Calculated properties

C14H12O8S4 in P-1 (-1% biaxial strain in the (001) plane) was studied in rVV10, where its V/N equals 10.9 A^3/atom. Experimentally, unstrained C14H12O8S4 (P-1) has a volume of 11.43 Å³/atom (100 K, diffraction).
Within rMS-RPBEl, hexagonal SrCd₃Ga₂ in P6/mmm is found to have a ΔEf of -0.21 eV/atom.
monoclinic Au₂CdGeS₃Te in Cm was studied in PBEsol, where its density of states N(E) averaged over approximately EF ± 0.2 eV equals 0.070 states/eV per atom.
Within HSE06, orthorhombic Ba₃GeAlSn₂ in Imm2 is found to have a ΔEf of -0.64 eV/atom.
AuCu3-type LaPd₃ was studied in r2SCAN, where its density of states N(E) averaged over approximately EF ± 0.4 eV equals 0.247 states/eV per atom.
Within BEEF-vdW, tetragonal MnPd₉Au₂ in P4/mmm is found to have a V/N of 16.2 A^3/atom.
monoclinic Au₃InSbBi in P2₁/m was studied in WC, where its density of states N(E) averaged over approximately EF ± 0.4 eV equals 0.392 states/eV per atom.
Within HSE06+D3, orthorhombic ScCl₃ in Pmmn is found to have a V/N of 27.1 A^3/atom. Measurements on ScCl3 (R-3) find a volume of 26.11 Å³/atom (293 K, diffraction).